formula  symmetry  system  lab value  functional  remark  result
Cu1 Lu1 S1 Se1  I41md  -  -  DFT (PBE)  -  electron effective mass 0.20 m0
Se4 Ti1 Zr1  P-3m1  in the ZrTiS4 lattice  -  r2SCAN+rVV10  -  density of states within about 0.2 eV of the Fermi energy 0.188 states/eV per atom
Ge8 S1 Se3 Te4  Pm  uniaxial strain ∥ [010]: +0.8%  -  HSE06@PBE  -  theoretical minimum direct band gap 0.724 eV
Ag1 Cl2 Cu1  P-4m2  -  -  AM05  -  electron effective mass 0.20 m0
3R-moly disulfide  -  -  -  HSE06@PBE  -  theoretical band gap 1.4 eV
Na2TaNbO6  P4mm  -  -  DFT (PBE)  doubtful  smallest separation between any niobium atom and another atom 1.870 angstrom
MgCoGeO4  Imma  +1% biaxial strain in the (010) plane  -  rigid-ion Morse (force field)  -  strain energy 1.904 meV per atom; average in-plane stress (tensile positive) 2.893 GPa
Al1 Ga2 Sb3  I-4m2  -  -  DFT (LDA)  -  average volume per atom 28 Å3/atom
K1 Li1 Te1  P4/nmm  under biaxial strain of +1% in the (001) plane  -  DFT (PBEsol)  -  theoretical minimum direct band gap 2.480 eV
Fe1 O3 Sb1  R3c  shear strain of +1.5% between the [11-20] and [0001] directions  -  DFT (PBEsol)  -  maximum site-projected spin moment 3.442 μB; strain energy 0.128 meV per atom; tangential stress 0.238 GPa
Al3 Co1  P4/mmm  -  Al3 Co1 (phase not stated): formation enthalpy = -36.4 kcal/mol, or -0.395 eV/atom (298 K)  PET-OMat-S (machine-learned potential)  -  formation energy from the elements -0.2 eV/atom
zincblende beryllium monosulfide  F-43m  uniaxial strain ∥ [001]: -1.5%  -  HSE06@PBE  -  theoretical minimum direct band gap 6.809 eV
Al2 Mg1 O6 Zr1  Pmma  Pmma configuration, 33% heteroatomic pairs  -  MACE-MPA-0 (machine-learned potential)  -  average volume per atom 10 Å3/atom
Mn1 Si2 Sr1  I4/mmm  -  -  MACE-MPA-0 (machine-learned potential)  -  formation energy from the elements -0.2 eV/atom
Al1 Co1 Rh1 Ti1  Pmmm  -  -  DFT (PBEsol)  -  density of states within about 0.2 eV of the Fermi energy 0.681 states/eV per atom; average Fermi velocity 2.904 10⁵ m/s; spin polarization near E_F 21.54 %; maximum site-projected spin moment 0.539 μB; directionally averaged bare plasma frequency 3.977 eV; ρ_0λ averaged over transport directions 11.89 10⁻¹⁶ Ω m²
rhombohedral perovskite cesium tribromogermanate  -  under biaxial strain of +2% in the (0001) plane  -  GW (G0W0 from PBE)  -  theoretical minimum direct band gap 2.834 eV
Ga3AlIn2N6  P31m  +3% uniaxial strain along [1-100], other dimensions held  -  PW91  -  theoretical band gap 1.2 eV
O6 Si2 Sn1  C222  pressure: 5 GPa  -  DFT (PBE)  doubtful  hole effective mass (harmonic mean over directions) 1.720 m0
TiZrSi4  F222  -  -  DFT (PBEsol)  -  crystallographic density D_x 4.614 g/cm³; mean nearest-neighbour distance 2.589 angstrom; a 4.921 angstrom; lattice parameter b 8.413 angstrom; c-axis lattice parameter 8.744 angstrom; average distance from the Zr site to its 10 nearest neighbors 2.745 angstrom
C2 Si1 Ti1  P63mc  -  -  DFT (PBE)  -  hole effective mass (harmonic mean over directions) 0.600 m0; G_H 77.89 GPa; VRH Young's modulus 203.9 GPa; stiffness matrix element C11 331.6 GPa; stiffness matrix element C12 111.0 GPa
indium(II) telluride (InTe)  I4/mcm  under biaxial strain of +2% in the (001) plane  unstrained InTe (Fm-3m): volume = 29.22 Å³/atom (diffraction)  DFT (PBEsol)  -  average volume per atom 31 Å3/atom
yttrium monoaluminate (YAlO3)  R-3  -  -  RPBE  doubtful  electron effective mass 0.54 m0
B2 Fe3 Ni1  Fmm2  under biaxial strain of -2% in the (001) plane  -  DFT (LDA)  -  net spin moment 0.6 μB/atom
Cu1 Zr1  Cm  under biaxial strain of +0.75% in the (001) plane  -  DFT (PBE)  -  density of states within about 0.2 eV of the Fermi energy 1.036 states/eV per atom; strain energy 0.509 meV per atom; average in-plane stress (tensile positive) 0.918 GPa
Cd1 Cl4 Mn1  -  2D sheet, uniaxial strain of +2% in the sheet plane, transverse to the shortest primitive vector, no Poisson relaxation  -  PBE+U  -  net spin moment 0.8 μB/atom
trigonal kalsilite (KAlSiO4)  -  -  -  GLLB-SC  doubtful  hole effective mass (harmonic mean over directions) 2.694 m0
Pt1 S2 Se2 Sn1  Pm  -  -  PET-OMAD-S+D3(BJ) (machine-learned potential)  doubtful: it relaxed to a cell whose proportions differ from the given one's by over 8%  average volume per atom 20 Å3/atom
Cd2 Mg1 O4 Pb1  Amm2  -  -  DFT (PBE)  -  average volume per atom 17 Å3/atom
Pt1 S5 Se1 Sn2  P3m1  -  -  PET-OMat-S+D3(BJ) (machine-learned potential)  -  average volume per atom 21 Å3/atom
Mo1 O9 W2  Cmmm  under biaxial strain of +1% in the (010) plane  -  DFT (PBEsol)  -  maximum distance from W to its first-shell neighbors 1.918 angstrom; out-of-plane strain normal to (010) -0.316 %
Al2 As1 Ga2 P3  Amm2  +2.4% [010] uniaxial strain, lateral dimensions fixed  -  DFT (PBE)  -  theoretical band gap 1.2 eV
BaSc2ZrO6  R32  -  -  vdW-DF2  -  theoretical minimum direct band gap 3.063 eV